DFT results

Formula & Symmetry & Case & Functional & Remark & Result & observed \\
\hline
K3PS2Se2 & Fmm2 & - & GGA-PBE & - & B0 16 GPa & - \\
monoclinic InSe & C2/m & - & DFT-LDA & - & isotropic shear modulus μ (Hill approximation) 18.27 GPa; VRH Young's modulus 46.48 GPa & - \\
InAlP2 & P3m1 & +0.5% biaxial strain in the (0001) plane & GFN1-xTB (tight binding) & - & mean atomic volume 24.1 Å3/atom & - \\
CuAsS2 & P-4m2 & - & PET-OMat-S (machine-learned potential) & without LO-TO splitting & highest phonon wavenumber at q = 0 (without LO–TO splitting) 220 cm^-1 & - \\
InAgSe2 & R-3m & - & r²SCAN & - & D(E) averaged from about 0.2 eV below to about 0.2 eV above EF 0.215 states/eV per atom; average Fermi velocity 3.658 10⁵ m/s; total energy with respect to the I-42d structure 68.41 meV/atom & - \\
NaCl-type InAs & - & - & GFN1-xTB (tight binding) & - & mean atomic volume 19.5 Å3/atom & InAs (F-43m): volume 27.79 Å³/atom (diffraction) \\
Zn4CdMgO6 & Cm & strained +3.6% in shear between [001] and [010] & GGA-PBEsol & - & E_strain 1.696 meV/atom; shear stress τ 1.213 GPa & - \\
ZnSnF6 & Pm & +2% biaxial strain in the (100) plane, other dimensions held & SevenNet-0+D3(BJ) (machine-learned potential) & - & E_strain 3.669 meV/atom; average in-plane stress (tensile positive) 2.097 GPa & - \\
cubic RuO4 & - & external pressure of 1 GPa & r²SCAN+rVV10 & - & calculated lowest direct band-gap energy E_dir 2.517 eV & - \\
MgCoC & P6222 & - & GGA-PBE & - & mean atomic volume 10.3 Å3/atom & - \\
SiO2 & Cc & - & PET-OMat-S (machine-learned potential) & - & mean atomic volume 15.7 Å3/atom & volume 14.65 Å³/atom (diffraction) \\
SnTiSe4 & P3m1 & - & B3PW91 & doubtful: the step to a band edge, which was taken from another method's bands, may not hold here & calculated Eg 0.92 eV & - \\
NiV2P3 & C2/m & - & GGA-PBE & - & unit cell dimension a 12.28 Å; lattice constant b 3.230 Å; unit cell dimension c 8.206 Å; angle between the a and c axes of the conventional cell 102.3 ° & - \\
Al3InN4 & Pmn2_1 & - & GGA-PBEsol & - & mean atomic volume 11.6 Å3/atom & - \\
Cs2SiCl2F4 & I4/mmm & +0.5% biaxial strain in the (110) plane & vdW-DF-C09 & - & effective mass of electrons 0.58 m₀ & - \\
MoCaSr2O6 & Fm-3m & - & r²SCAN & - & lowest zone-centre optic mode frequency (negative when imaginary) -183.5 cm^-1 & - \\
Ga5As2Sb3 & R3m & +3% uniaxial strain parallel to [0001] & r²SCAN+D3(BJ) & - & calculated Eg 0.00 eV & - \\
trigonal Te & P3_221 & - & GGA-PBE & - & lowest zone-centre optic mode frequency (negative when imaginary) 79.89 cm^-1 & - \\
SnMn & P2_13 & constrained to the MnGe lattice & GGA-PBEsol & - & net magnetization 0.84 Bohr magnetons per atom & - \\
ZrHfO4 & Pc & - & GGA-PBE & - & minimum first-shell distance around Hf 2.056 Å; largest Hf–ligand distance in the first coordination shell 2.276 Å & - \\
Ca2ZrRuO6 & P4/mmm & - & AM05 & not the ground state & D(E) averaged from about 0.2 eV below to about 0.2 eV above EF 0.476 states/eV per atom & - \\
CuAlSe2 & I-42d & on the lattice of CuAlS2 & GGA-PBE & - & calculated lowest direct band-gap energy E_dir 1.572 eV & unstrained CuAlSe2 (I-42d): band gap 2.67 eV (295 K) \\
hexagonal GaN & - & -1% (0001) biaxial strain & PET-MAD-S 1.6 (machine-learned potential) & without LO-TO splitting & highest phonon wavenumber at q = 0 (without LO–TO splitting) 690 cm^-1 & unstrained GaN (P63mc): highest zone-centre phonon 692 cm⁻¹ (300 K, inelastic x-ray scattering) \\
GaInSc2O6 & P-3m1 & - & MACE-MPA-0+D3(BJ) (machine-learned potential) & - & ΔHf -2.70 eV per atom & - \\